Computed values

A freestanding sheet of hexagonal WSeTe (space group No. 186) (thickness of 2 layers) was studied in LDA, where its theoretical band gap equals 0.8 eV. S substituting for I in BaScO2I (space group C2/c) (1 in 6) was studied in r2SCAN (remark: doubtful: it includes the strain energy of another functional's geometry), where its substitution energy equals 2.4 eV. Within PBEsol, Se substituting for Br in Li3Cl2Br (space group C2/m) (1 in 5) (remark: doubtful: it relaxed to a cell whose proportions differ from the given one's by over 8%) is found to have a net spin moment of the cell of 1 μB and a largest spin moment on one atom of 0.308 μB. The (100) surface plane of tetragonal IrPdGe (space group No. 129) (slab thickness = 5.7 Å) was studied in RPBE (remark: doubtful: it includes the strain energy of another functional's geometry), where its surface energy equals 1.3 J/m2. Experiment gives In2Ge2O7 (C2/m) a band gap of 4.43 eV. Within vdW-DF2, thortveitite-type In2Ge2O7 (space group C2/m) is found to have a theoretical smallest direct gap of 1.832 eV. monoclinic Pt₃Pd₂Ni₃Si₄ (space group No. 6) was studied in PBE, where its volume equals 14 Å³/atom. monoclinic Si₂GeC (space group No. 8) was studied in r2SCAN, where its density of states within about 0.4 eV of the Fermi level equals 0.111 states/eV per atom. Within SevenNet-0 (machine-learned potential), a neutral V_Pt center (site 2 of 4) in orthorhombic Pt₁₀GaAlP₂ (space group No. 47) (28-atom supercell, referenced to the pure elements) is found to have a formation energy of 0.4 eV. Within PBEsol, a neutral Mg vacancy in a sheet of MgCdCl4 (24-atom cell, from the pure elements) is found to have a formation energy of 8.1 eV. Within LDA, an In_Si center (site 6 of 8) in 24R-SiC (12.5% In substitution) is found to have a lattice constant a of 3.095 Å, a lattice constant c of 62.47 Å, a mean distance from the doped site to its 4 nearest neighbours of 2.155 Å and a change in volume per atom of 5.699 %. trigonal Sn₅SiGe₆ (space group No. 156) was studied in LDA, where its formation energy equals 0.1 eV/atom. Within PBE, the (112̄0) surface plane of NiAs-type PtBi (slab thickness = 4.4 Å) is found to have a work function of 3.5 eV. In the lab, PtHg2 (P4/mmm) shows a = 4.687, c = 2.913 Å (diffraction). tetragonal PtHg₂ (space group No. 123) was studied in r2SCAN, where its lattice constant a equals 4.789 Å and its lattice constant c equals 2.954 Å. A neutral V_Mo center in A15 Mo₃Al (aluminum-rich, 32 atoms/cell) was studied in r2SCAN+rVV10 (remark: doubtful: it includes the strain energy of another functional's geometry), where its formation energy equals 3.5 eV. rhombohedral SrTa₃C₆ (space group No. 160) was studied in PBE, where its volume equals 13 Å³/atom. Within PBE, the (101̄0) surface plane of hexagonal MoC (space group No. 194) (slab thickness = 7.5 Å) (remark: doubtful: it includes the strain energy of another functional's geometry) is found to have a surface energy of 2.2 J/m2.